First-principles data

LuRhCo (space group Imma), +3% (001) biaxial strain by r²SCAN → average DOS within approximately ±0.2 eV of the Fermi level 0.583 states/eV per atom, spin polarization around the Fermi energy -34.94 %, maximum local spin moment 1.784 μB
CdZn2As2 (space group P-42m), on the lattice of CdZn2P2 by PBEsol (remark: doubtful) → average DOS within approximately ±0.2 eV of the Fermi level 0.125 states/eV per atom
BiSbTe₃, 2D form, in-plane εxx = εyy = +1.6% by PBEsol → mean nearest-neighbour distance 3.048 Å, geometric thickness (center to center of the outermost atoms) 7.300 Å, shortest Bi–neighbor distance in the first coordination shell 3.046 Å, largest Bi–ligand distance in the first coordination shell 3.229 Å
BaAl₂HfO₆ (space group R32), P = 6 GPa by PBEsol → atomic volume 10.4 Å^3/atom
GeFe₂O₄ (space group Fd3̄m), +2.4% (110) biaxial strain, out-of-plane dimension fixed by PBEsol → average DOS within approximately ±0.4 eV of the Fermi level 0.490 states/eV per atom, spin polarization around the Fermi energy -98.50 %, maximum local spin moment 3.588 μB, mean in-plane stress σ∥ (positive = tensile) 9.096 GPa; vs measured: GeFe2O4 (Fd-3m): ordered moment = 3 μB (for Fe, give or take 0.1, in a non-coplanar order with six propagation vectors, by neutron diffraction, on a single crystal)
FeCoPd (space group P3m1), -1% uniaxial strain along [0001] by AM05 → computed VBM–CBM gap 0.00 eV
SnZn₄SSe₄ (space group C2/m) by PBEsol → average DOS within approximately ±0.2 eV of the Fermi level 0.107 states/eV per atom
Sc₃CoC₄ (space group Immm), +4.5% (001) biaxial strain by PET-MAD-S 1.6 (machine-learned potential) → elastic strain energy 44.86 meV per atom, mean in-plane stress σ∥ (positive = tensile) 13.88 GPa